Calculated properties

According to GFN1-xTB (tight binding), NiCo3RuSi10 (Imm2) (+3% biaxial strain in the (001) plane) has a strain-induced change in total energy of 12.54 meV/atom and a mean biaxial stress (tension positive) of 4.854 GPa.

In experiments on MgGeO3 (phase not stated), the formation enthalpy is -1208.3 kJ/mol (298 K). At the optB88-vdW level, magnesium metagermanate (C2/m) shows a formation enthalpy of -2.22 eV atom⁻¹.

In the lab, unstrained ZnTe (sphalerite, F-43m) shows a band gap of 2.2 eV. At the HSE06@PBE level, zinc telluride (+2.25% biaxial strain in the (001) plane) shows a theoretical electronic band gap of 1.97 eV.

Measurements on LaB3O6 (C2/c) find b = 8.172 Å (structure refinement in I2/c, on the paper's own axes). Measurements on unstrained LaB3O6 (C2/c) find a density of 4.2 g/cm³ (single crystal, X-ray density, X-ray diffraction). At the GGA-PBEsol level, alpha-lanthanum metaborate (+2.4% biaxial strain in the (001) plane) shows an a-axis lattice constant of 10.12 Å, a unit cell dimension b of 8.342 Å, a cell parameter along the c axis of 6.440 Å, a density ρ of 4.160 g/cm3, an average distance from each atom to its closest neighbor of 1.487 Å and a shortest O nearest-neighbour distance of 1.343 Å.

At the PBE+D3(BJ) level, ReTiS2Se2 (Pm) (+2% biaxial strain in the (001) plane, other dimensions held) shows a DOS within ~0.4 eV of EF of 0.507 states/eV per atom, a strain-induced change in total energy of 6.808 meV/atom and a mean biaxial stress (tension positive) of 3.141 GPa.

According to r²SCAN, TiHfSiGe (Pm) (-3% biaxial strain in the (001) plane) has a volume per atom of 16.0 Å³ per atom.

At the GGA-PBEsol level, CoZnAsBr (R3m) shows a volume per atom of 19.6 Å³ per atom.

At the r²SCAN level, HfMoN2 (P4/mmm) shows a volume per atom of 10.8 Å³ per atom.

According to LDA, AgRbO (I4/mmm) (on the lattice of CsAgO) has a theoretical electronic band gap of 1.37 eV.

At the MACE-MPA-0 (machine-learned potential) level, TiAgS2 (C2/m) shows an elastic-constant Debye temperature TD of 294.1 K.

According to PET-MAD-S 1.6+D3(BJ) (machine-learned potential), Al4PAs2Sb (Cm) has a shear modulus (VRH average) of 37.55 GPa, a VRH-averaged elastic modulus E of 94.85 GPa, a ν (Hill average) of 0.263, an empirically predicted hardness HV of 5.670 GPa, a longitudinal wave speed cL in a polycrystal of 5.671 km s⁻¹ and a polycrystalline shear wave velocity of 3.217 km s⁻¹.

At the GGA-PBEsol level, Co2CuTa (P4/mmm) shows a volume per atom of 11.9 Å³ per atom.